We ran DFT (r2SCAN) on hcp In and found that its volume is 26.6 Å³ per atom. Measurements on In (I4/mmm) find a volume of 26.14 Å³/atom (diffraction). When C4H5F3O3 (P-1, #2) (P = 4.5 GPa) is calculated with rVV10, the volume is 8.1 Å³ per atom. Measurements on C4H5F3O3 (P-1) at ambient pressure find a volume of 9.98 Å³/atom (100 K, diffraction). We ran MACE-MPA-0 (machine-learned potential) on Ti2CaSrO6 (I-42m, #121) and found that its volume is 11.9 Å³ per atom. When ReMoS2Te2 (Imm2, #44) (+0.8% biaxial strain parallel to (001)) is calculated with DFT-PBEsol, the volume is 21.5 Å³ per atom.